Calculated properties

Calculations on TiRhCuGa [F-43m] (+2.4% biaxial strain in the (111) plane) with rMS-RPBEl yield a volume of 14.4 A^3/atom.
With HSE06+D3(BJ), we obtain for C<sub>2</sub>ClNO [P-1] (3 GPa) a calculated minimum direct band gap of 4.602 eV.
Calculations on InAl<sub>3</sub>Sb<sub>4</sub> [I-42m] with DFT (LDA) yield a calculated VBM–CBM gap of 0.88 eV.
Calculations on KNaZn<sub>3</sub>O<sub>4</sub> [Cm] with DFT-r2SCAN yield an average electron effective mass of 0.29 m0.
In the lab, unstrained PdSe2 (Pbca) shows a volume of 21.20 Å³/atom (diffraction). With rev-vdW-DF2, we obtain for 1T-PdSe<sub>2</sub> (-2% [0001] uniaxial strain) a volume of 20.3 A^3/atom.
Calculations on KLiIn<sub>2</sub>Se<sub>4</sub> [I-4] with PET-OMat-S (machine-learned potential) (remark: doubtful: it relaxed to a cell whose proportions differ from the given one's by over 8%) yield a B<sub>0</sub> of 23 GPa.
Calculations on ZrCo<sub>5</sub> [F-43m] with r2SCAN+rVV10 yield a D(E) averaged from about 0.4 eV below to about 0.4 eV above E<sub>F</sub> of 1.030 states/eV per atom, a spin polarization near the Fermi level of -62.08 % and a maximum local spin moment of 1.877 Bohr magnetons.
With DFT-PBEsol, we obtain for YGa<sub>2</sub>AlAs<sub>4</sub> [I-42m] a calculated minimum direct band gap of 0.728 eV.
Calculations on Pd2CuAgSn8 [I4/mmm] with rev-vdW-DF2 yield a ΔH<sub>f</sub> of -0.09 eV/atom.
With DFT-r2SCAN, we obtain for Hf<sub>2</sub>In<sub>2</sub>N [R-3m] a ρ of 10.70 g cm⁻³, a ⟨d<sub>NN</sub>⟩ of 2.487 Å, a lattice parameter a of 3.248 Å, a lattice parameter c of 30.62 Å and an average nearest-neighbor distance at the 3-coordinate Hf site of 2.251 Å.
Calculations on SrOs<sub>2</sub>O<sub>6</sub> [P-31m] with SOGGA11 yield a B<sub>0</sub> of 82 GPa.
With DFT-r2SCAN, we obtain for Mg<sub>3</sub>CuGa<sub>2</sub>Al<sub>3</sub> [P-62m] an intrinsic resistivity at 300 K of 8.9 μΩ·cm.
Calculations on TiWP<sub>2</sub> [P-3m1] with DFT-PBEsol yield a ν<sub>H</sub> of 0.225, a polycrystalline P-wave velocity of 6.650 km/s, a transverse sound velocity v<sub>t</sub> of the polycrystalline aggregate of 3.963 km/s and an elastic-constant Debye temperature T<sub>D</sub> of 537.4 K.
Calculations on MgMn5SSe5 [Cm] with PBEsol+SOC (remark: not the ground state) yield a calculated VBM–CBM gap of 0.00 eV.
With DFT-r2SCAN, we obtain for CaPt<sub>2</sub>BP [I4mm] (using the CaCo<sub>2</sub>BP cell parameters) a ρ<sub>0λ</sub> along c of 8.683 10⁻¹⁶ Ω m².
With DFT-PBEsol, we obtain for Pb5Ge4Si3 [P3m1] (remark: without LO-TO splitting) an ω<sub>max</sub>(Γ) of 375 cm-1.
With DFT-PBEsol, we obtain for AcOH [R-3m] an ε(0) of 13.8.
Calculations on InSbO<sub>3</sub> [R3m] (4.5 GPa) with DD-PBE0 yield a calculated VBM–CBM gap of 5.30 eV.
Measurements on Ag3PS4 (Pmn21) find a volume of 21.32 Å³/atom (diffraction). Calculations on Ag<sub>3</sub>PS<sub>4</sub> [P-43m] with PET-OMAD-S (machine-learned potential) yield a volume of 20.9 A^3/atom.
Calculations on Mo<sub>2</sub>NbRu<sub>2</sub>Cu [P4mm] with DFT-r2SCAN yield a D(E) averaged from about 0.2 eV below to about 0.2 eV above E<sub>F</sub> of 0.977 states/eV per atom, a Drude plasma energy ħω_p averaged over directions of 6.619 eV, an ω<sub>p</sub> (basal plane) of 7.361 eV, a direction-averaged ρλ of 5.977 10⁻¹⁶ Ω m² and a resistivity–mean free path product in the basal plane of 4.612 10⁻¹⁶ Ω m².
Calculations on Zr3TiBi2Sb2 [P3m1] with DFT-HSE06 yield a B<sub>0</sub> of 97 GPa.
With Stillinger-Weber (force field), we obtain for Cd<sub>4</sub>HgSeTe<sub>4</sub> [I-4m2] a lowest zone-centre optic mode frequency (negative when imaginary) of 37.34 cm-1.
Calculations on RuNi<sub>2</sub>Ge<sub>4</sub> [R-3m] with DFT-PBEsol yield a B<sub>0</sub> of 148 GPa.
With DFT-PBEsol, we obtain for Pd<sub>5</sub>Sn<sub>7</sub> [I4mm] (-1.5% [100] uniaxial strain) (remark: without LO-TO splitting) an ω<sub>max</sub>(Γ) of 203 cm-1.
With vdW-DF3-opt1, we obtain for eta-Hf3N2 [R-3m] a D(E) averaged from about 0.2 eV below to about 0.2 eV above E<sub>F</sub> of 0.336 states/eV per atom.
With MS-B86bl, we obtain for Cu<sub>2</sub>TiSTe<sub>2</sub> [C2/m] (remark: doubtful: it includes the strain energy of another functional's geometry) a ΔH<sub>f</sub> of -0.53 eV/atom.
With revTPSS, we obtain for TaP [I4<sub>1</sub>md] (-3.6% [001] uniaxial strain) an energy difference ΔE with respect to the unstrained lattice of 15.65 meV atom⁻¹ and an axial stress under uniaxial loading (tensile positive) of -8.965 GPa.
Calculations on Mg<sub>2</sub>ScAl [P4/mmm] with DFT-r2SCAN yield a ΔH<sub>f</sub> of -0.21 eV/atom.
With DFT-r2SCAN, we obtain for SnHf<sub>2</sub>SiO<sub>8</sub> [P2/m] a reciprocal of the direction-averaged inverse hole effective mass of 1.943 m0.
With DFT-r2SCAN, we obtain for WNb<sub>2</sub>Mo<sub>3</sub> [P4/mmm] a ΔH<sub>f</sub> of -0.11 eV/atom.
Calculations on LuInO<sub>2</sub>F<sub>2</sub> [Pc] with DFT-PBEsol yield an ε(0) of 11.5.
Calculations on Ta<sub>2</sub>Si<sub>3</sub>C<sub>4</sub>Ge [I-4m2] (-3% isotropic strain within the (110) plane) with DFT-HSE06 yield a calculated VBM–CBM gap of 0.00 eV.